lithium copper iron oxide Li4CuFeO4 (No. 10) / revPBE / electronic density of states near the Fermi level (within about 0.2 eV) 0.416 states/eV per atom / DOS spin polarization near E_F -28.40 % / largest local spin magnetic moment μ_spin 2.076 μ_B
Heusler Ni2MnSn (No. 225) / GGA-PBE / magnetization M 1.0 μB per atom; vs lab value: saturation moment per atom 1.012 μB (saturation magnetisation)